Calculated properties

## Al2AsBr (space group Cm)
PBE+D3(BJ) results
volumetric mass density: 3.197 g/cc
mean nearest-neighbour distance: 2.437 Å
a-axis length: 16.72 Å
b-axis lattice constant: 3.935 Å
cell length c: 10.61 Å
angle between the a and c axes of the conventional cell: 111.3 deg

## cubic O<sub>3</sub>Sc<sub>2</sub> (space group Ia-3)
GGA-PBEsol results
volumetric mass density: 3.885 g/cc
mean nearest-neighbour distance: 2.083 Å
a-axis length: 9.807 Å
⟨d<sub>NN</sub>⟩ (Sc site, 6-fold coordination): 2.113 Å
observed: density 3.86 g/cm³ (calculated theoretical (pore-free) density), a = 9.845 Å (cubic)

## MnCoS (space group P42/mmc)
GGA-PBEsol results
volumetric mass density: 6.147 g/cc
mean nearest-neighbour distance: 2.361 Å

## rhombohedral S<sub>3</sub>Se<sub>2</sub>SnZn<sub>4</sub> (space group R3m)
GGA-PBEsol results
volumetric mass density: 4.649 g/cc
mean nearest-neighbour distance: 2.397 Å
a-axis length: 3.898 Å
cell length c: 51.66 Å
⟨d<sub>NN</sub>⟩ (Sn site, 4-fold coordination): 2.804 Å

## ZrSeTe (space group P3m1)
PBE+D3(BJ) results
volumetric mass density: 6.229 g/cc
mean nearest-neighbour distance: 2.750 Å
a-axis length: 3.801 Å
cell length c: 6.345 Å
⟨d<sub>NN</sub>⟩ (Zr site, 6-fold coordination): 2.789 Å

## orthorhombic Hf<sub>3</sub>O<sub>8</sub>Sn (space group Pmm2)
GGA-PBEsol results
volumetric mass density: 9.733 g/cc
mean nearest-neighbour distance: 2.040 Å
a-axis length: 3.548 Å
b-axis lattice constant: 7.178 Å
cell length c: 5.239 Å
⟨d<sub>NN</sub>⟩ (Sn site, 4-fold coordination): 2.041 Å

## orthorhombic BrMoPZr (space group Pmm2)
PBE+D3(BJ) results
volumetric mass density: 6.704 g/cc
mean nearest-neighbour distance: 2.568 Å
a-axis length: 3.274 Å
b-axis lattice constant: 3.477 Å
cell length c: 6.485 Å
⟨d<sub>NN</sub>⟩ (Br site, 4-fold coordination): 2.820 Å

## orthorhombic NbSi<sub>4</sub>Ti<sub>3</sub> (space group Pmmm)
GGA-PBEsol results
volumetric mass density: 4.990 g/cc
mean nearest-neighbour distance: 2.590 Å
a-axis length: 3.555 Å
b-axis lattice constant: 4.308 Å
cell length c: 7.581 Å
⟨d<sub>NN</sub>⟩ (Nb site, 12-fold coordination): 2.765 Å

## VMoN2 (space group P-6m2)
GGA-PBEsol results
volumetric mass density: 7.954 g/cc
mean nearest-neighbour distance: 2.088 Å
a-axis length: 2.780 Å
cell length c: 10.91 Å
⟨d<sub>NN</sub>⟩ (V site, 6-fold coordination): 2.059 Å

## Ruddlesden-Popper Sr2SnO4 (space group I4/mmm)
GGA-PBEsol results
volumetric mass density: 5.750 g/cc
mean nearest-neighbour distance: 2.137 Å
a-axis length: 4.065 Å
cell length c: 12.51 Å
⟨d<sub>NN</sub>⟩ (Sn site, 6-fold coordination): 2.043 Å
observed: a = 4.037, c = 12.53 Å (K2MgF4 type)

## PtCo2RuSi8 (space group Pmmm)
r²SCAN results
volumetric mass density: 6.391 g/cc
mean nearest-neighbour distance: 2.324 Å
a-axis length: 3.781 Å
b-axis lattice constant: 5.803 Å
cell length c: 7.563 Å
⟨d<sub>NN</sub>⟩ (Pt site, 8-fold coordination): 2.496 Å

## tetragonal OSe<sub>4</sub>Sn<sub>5</sub> (space group I4/mmm)
GGA-PBEsol results
volumetric mass density: 6.304 g/cc
mean nearest-neighbour distance: 2.712 Å
a-axis length: 4.120 Å
cell length c: 28.73 Å
avg. 1NN shell distance (Sn site): 2.849 Å

## monoclinic Al<sub>2</sub>GaInN<sub>6</sub>Sc<sub>2</sub> (space group C2), ordered, space group C2, 43% unlike pairs
GGA-PBEsol results
volumetric mass density: 5.565 g/cc
mean nearest-neighbour distance: 2.085 Å
a-axis length: 10.17 Å
b-axis lattice constant: 9.222 Å
cell length c: 5.326 Å
angle between the a and c axes of the conventional cell: 99.69 deg

## orthorhombic B<sub>4</sub>InZn (space group Pmmm)
GGA-PBEsol results
volumetric mass density: 6.193 g/cc
mean nearest-neighbour distance: 2.020 Å
a-axis length: 3.122 Å
b-axis lattice constant: 3.557 Å
cell length c: 5.395 Å
⟨d<sub>NN</sub>⟩ (In site, 12-fold coordination): 2.547 Å

## hexagonal BaO<sub>6</sub>PbV<sub>2</sub> (space group P-6m2)
GGA-PBE results
volumetric mass density: 6.628 g/cc
mean nearest-neighbour distance: 2.130 Å
a-axis length: 5.782 Å
cell length c: 4.694 Å
⟨d<sub>NN</sub>⟩ (Pb site, 12-fold coordination): 2.918 Å

## ScHfFe4 (space group F-43m), +3% biaxial strain in the (110) plane
GGA-PBEsol results
volumetric mass density: 8.886 g/cc
mean nearest-neighbour distance: 2.547 Å
shortest bond length from Sc to its first coordination sphere: 2.814 Å
longest Sc–neighbour distance in the first coordination sphere: 3.038 Å
lattice strain perpendicular to the (110) planes: -2.349 %

## orthorhombic GaIn<sub>2</sub>P<sub>2</sub>Sb (space group Imm2)
r²SCAN results
volumetric mass density: 5.030 g/cc
mean nearest-neighbour distance: 2.478 Å
a-axis length: 4.230 Å
b-axis lattice constant: 12.57 Å
cell length c: 5.999 Å
⟨d<sub>NN</sub>⟩ (P site, 4-fold coordination): 2.522 Å

## tetragonal AlBiLa<sub>2</sub>O<sub>6</sub> (space group P4/mmm)
r²SCAN results
volumetric mass density: 7.177 g/cc
mean nearest-neighbour distance: 2.122 Å
a-axis length: 4.179 Å
cell length c: 8.078 Å
⟨d<sub>NN</sub>⟩ (Bi site, 6-fold coordination): 2.152 Å

## trigonal Hg<sub>3</sub>SeTe<sub>2</sub> (space group P-3m1)
GGA-PBEsol results
volumetric mass density: 10.08 g/cc
mean nearest-neighbour distance: 2.927 Å
a-axis length: 4.171 Å
cell length c: 10.23 Å
⟨d<sub>NN</sub>⟩ (Hg site, 6-fold coordination): 2.952 Å

## body-centered cubic Ru
GGA-PBE results
volumetric mass density: 11.80 g/cc
mean nearest-neighbour distance: 2.643 Å
a-axis length: 3.052 Å
⟨d<sub>NN</sub>⟩ (Ru site, 8-fold coordination): 2.643 Å
observed: Ru (hcp, P63/mmc): density 12.1 g/cm³ (298 K)

## ThCr2Si2-type Co<sub>2</sub>LaP<sub>2</sub>
GGA-PBEsol results
volumetric mass density: 6.884 g/cc
mean nearest-neighbour distance: 2.371 Å
a-axis length: 3.726 Å
cell length c: 11.07 Å
⟨d<sub>NN</sub>⟩ (Co site, 4-fold coordination): 2.191 Å
observed: a = 3.814, c = 11.041 Å (tetragonal layered ThCr2Si2-type, powder, diffraction)

## hexagonal C<sub>6</sub>Ta<sub>5</sub> (space group P6<sub>3</sub>/mcm)
GGA-PBEsol results
volumetric mass density: 12.62 g/cc
mean nearest-neighbour distance: 2.190 Å
a-axis length: 5.440 Å
cell length c: 10.03 Å
⟨d<sub>NN</sub>⟩ (C site, 5-fold coordination): 2.197 Å

## monoclinic C<sub>3</sub>HfMoTa (space group C2/c)
GGA-PBE results
volumetric mass density: 12.00 g/cc
mean nearest-neighbour distance: 2.219 Å
a-axis length: 5.510 Å
b-axis lattice constant: 9.522 Å
cell length c: 5.499 Å
angle between the a and c axes of the conventional cell: 109.5 deg

## MnCo3 (space group P-6m2)
GGA-PBEsol results
remark: doubtful
volumetric mass density: 9.509 g/cc
mean nearest-neighbour distance: 2.400 Å
a-axis length: 2.446 Å
cell length c: 7.810 Å
⟨d<sub>NN</sub>⟩ (Co site, 12-fold coordination): 2.431 Å